PET-OMAD-S (machine-learned potential) gives Sr3Au2Sn3Pb in No. 2 (P1-ordered, unlike-pair fraction 0%) a transverse acoustic velocity v_T in polycrystalline form of 1.650 km s⁻¹ and a Debye temperature (elastic) of 180.2 K.
As measured, NaLiZnS2 (alloy, P-3m1) has a band gap of 3.41 eV (UV-Vis transmission). PBEsol0 gives NaLiZnS2 in No. 119 a calculated E_g (direct) of 3.839 eV.
MACE-MPA-0 (machine-learned potential) gives Ti10Mn8FeMo in No. 139 a compression modulus of 165 GPa.
PBEsol+SOC gives CeP5 in P21/m a calculated band gap E_g of 0.0 eV.
r²SCAN gives copper aluminate spinel (-1% [111] uniaxial strain) a net magnetic moment μ of 0.1 μ_B/atom.
MACE-MPA-0 (machine-learned potential) predicts that EuCo4As3 in No. 123 has a V/N of 16 A^3/atom.
r²SCAN gives C12H12Cl4AuN2 in P-1 (remark: doubtful: it includes the strain energy of another functional's geometry) a formation energy per atom of -0.2 eV per atom.
HISS predicts that B2 CoGa (+3.6% [001] uniaxial strain, lateral dimensions fixed) has a calculated band gap E_g of 0.0 eV.
PBEsol predicts that Zn3InAlSe6 in No. 146 (remark: without LO-TO splitting) has a top zone-centre optical mode of 354 cm⁻¹.
rSCAN predicts that Ti4AlC2Se in No. 187 (in the unit cell of Hf4AlC2Se) has a mean density of states in a window of roughly ±0.2 eV centred on E_F of 0.327 states/eV per atom.
PET-OMAD-S (machine-learned potential) predicts that Ta2Nb4As3Bi3 in No. 8 has a formation energy per atom of -0.2 eV per atom.
SevenNet-l3i5 (machine-learned potential) gives KNi2S2 in No. 139 a compression modulus of 19 GPa.
Experimentally, Al2O3 (C2/m) has a band gap of 7.4 eV (θ). BEEF-vdW predicts that theta-alumina has a calculated band gap E_g of 4.7 eV.
LDA predicts that FeMn in Pmma (remark: doubtful: it includes the strain energy of another functional's geometry) has a formation energy per atom of -0.2 eV per atom.
LDA gives 4Ha-tantalum diselenide (ε_biax = +4.5% in the (0001) plane) a mean density of states in a window of roughly ±0.4 eV centred on E_F of 0.737 states/eV per atom.
HSE06 predicts that CdZn5SSe5 in P3m1 (-1.6% uniaxial strain along [11-20]) has a V/N of 23 A^3/atom.